* AuHfF6 [No. 139]: r2SCAN volume 19.4 Å³ per atom
* Ti3IrO [No. 140]: r2SCAN volume 13.4 Å³ per atom
* La2VN2 [C2/m]: r2SCAN volume 17.7 Å³ per atom
* Sc3Mn2IrGe3 [No. 38]: r2SCAN volume 17.0 Å³ per atom
* La2Ir2In [No. 15]: r2SCAN volume 23.9 Å³ per atom
* Li2NpPuN4 [No. 119]: r2SCAN volume 13.0 Å³ per atom
* ZrCo6Zn5 [No. 65]: r2SCAN volume 12.7 Å³ per atom
* C4H6N2O4 [No. 2]: r²SCAN+rVV10 volume 8.6 Å³ per atom; vs experiment: volume = 9.08 Å³/atom (150 K, diffraction)